Simulation summary

compound, symmetry, case, method, remark, result, measured
In, "P6_3/mmc, no. 194", -, PBE, without LO-TO splitting, top optical phonon 109 cm⁻¹, -
GeMgO2, "P2_1/m, no. 11", -, r2SCAN, -, hole mass (harmonic mean over directions) 1.088 m_e; highest zone-centre vibration of the computed cell 712.4 cm⁻¹, -
Rh, Fm-3m, at 5 GPa, WC, -, volume 13.4 Å³ per atom, Rh (Fm-3m) at ambient pressure: volume 13.75 Å³/atom (diffraction)
hexagonal La2O3, P-3m1, -0.8% biaxial strain in the (0001) plane, TPSS, -, mean electron mass 1.26 electron masses, -